Computed values

crystal; symmetry; functional; result; measured
Ho2Zn17; R-3m; r²SCAN; energy of formation -0.28 eV/atom; -
C10H13N5O4; P21; r2SCAN+rVV10; "electrons per atom (filled shells, C 2p) 2.5; band centre from the valence band top (filled shells, C 2p) -5.32 eV; electrons per atom (filled shells, H 1s) 0.6; band centre from the valence band top (filled shells, H 1s) -5.35 eV; electrons per atom (filled shells, O 2p) 4.7; band centre from the valence band top (filled shells, O 2p) -3.15 eV"; -
orthorhombic Na2Se3; Pnma; r²SCAN; "electron density of states mass 2.2 m_e; effective density of conduction states at 300 K 8.1e+19 per cm³; distance to the next conduction band 0.00 eV; hole mass 1.8 m_e; hole density of states mass 2.6 m_e; effective density of valence states at 300 K 1e+20 per cm³"; -
vacancy-ordered double perovskite Cs2TiCl6; -; r2SCAN+rVV10; volume 29.0 Å³/atom; volume = 29.64 Å³/atom (diffraction)